First-principles data

Li2CrTi3N6 [#6]; r²SCAN; cell volume per atom 10.8 Å^3/atom
Cs2GeSi [#15]; r²SCAN; cell volume per atom 40.3 Å^3/atom
KBa11Ti9V3N24 [#35]; r²SCAN; cell volume per atom 15.7 Å^3/atom
Sm4EuNi3C [#11]; r²SCAN; cell volume per atom 22.6 Å^3/atom
LaMn3AlN4 [C2/m]; r²SCAN; cell volume per atom 12.0 Å^3/atom
Mn2AlGe2 [#65]; r²SCAN; cell volume per atom 16.9 Å^3/atom
GeSeS [#14]; r2SCAN+rVV10; cell volume per atom 27.1 Å^3/atom
zirconium tetrafluoride [#63], nonmagnetic calculation; r2SCAN+rVV10; cell volume per atom 13.3 Å^3/atom [experimental value: ZrF4 (P42/m): volume = 12.04 Å³/atom (293 K, diffraction)]